formula; space group; system; method; remark; calculated largest eigenvalue gap in the neighborhood of the Fermi level [eV]; calculated gap between the highest occupied and lowest unoccupied levels [eV]; measured
orthorhombic Ca₃Mn₂O₇; Cmc2₁; point defect Cl_O (site 3 of 4), 1 in 28; r2SCAN+rVV10; not the ground state; 0.634; 0.000; undoped Ca3Mn2O7 (Cmc21): band gap 1.29 eV (polycrystal, 295 K, diffuse reflectance)